DFT results

* Al3Y2BN6 in Cm, monoclinic: SevenNet-0 (machine-learned potential) (remark: without LO-TO splitting) highest phonon wavenumber at q = 0 (without LO–TO splitting) 953 1/cm
* Be2LuN2Cl in P-6m2: MS2 heat of formation -1.09 eV atom⁻¹
* CdI2 in R-3m, rhombohedral: r2SCAN+rVV10 theoretical minimum direct band gap 2.861 eV [experimental value: CdI2 (P63mc): smallest direct gap = 3.8 eV (at an unstated temperature, by optical reflectivity, on a single crystal)]
* AlGaScN3 in P3m1, trigonal: DFT-PBE volume per atom 12.3 Å3/atom
* ordered Ge0.875Si0.125 in P3m1, trigonal, -0.75% [11-20] uniaxial strain: Tersoff (force field) volume per atom 22.2 Å3/atom
* ordered In0.8Al0.2P in R3m, rhombohedral, -2% [0001] uniaxial strain: DFT-PBEsol unit cell dimension a 4.118 Å, c lattice constant 49.22 Å, mass density 4.418 g/cm³, ⟨dNN⟩ 2.477 Å, shortest P–neighbor distance in the first coordination shell 2.339 Å, maximum first-shell bond length around phosphorus 2.537 Å
* AlGaLi2O4 in C2/m, monoclinic: PET-OMat-S (machine-learned potential) polycrystalline shear modulus in the Voigt-Reuss-Hill approximation 79.66 GPa, modulus of elasticity (Hill average) 200.0 GPa, isotropic Poisson ratio (VRH) 0.255, polycrystalline longitudinal sound velocity 7.636 km s⁻¹, polycrystalline shear wave velocity 4.378 km s⁻¹, θD^el 703.5 K
* ordered Hf0.5Ti0.5Si in Pmc21, orthorhombic, biaxial ε∥ = +0.75%, (001) plane: DFT-PBE volume per atom 16.3 Å3/atom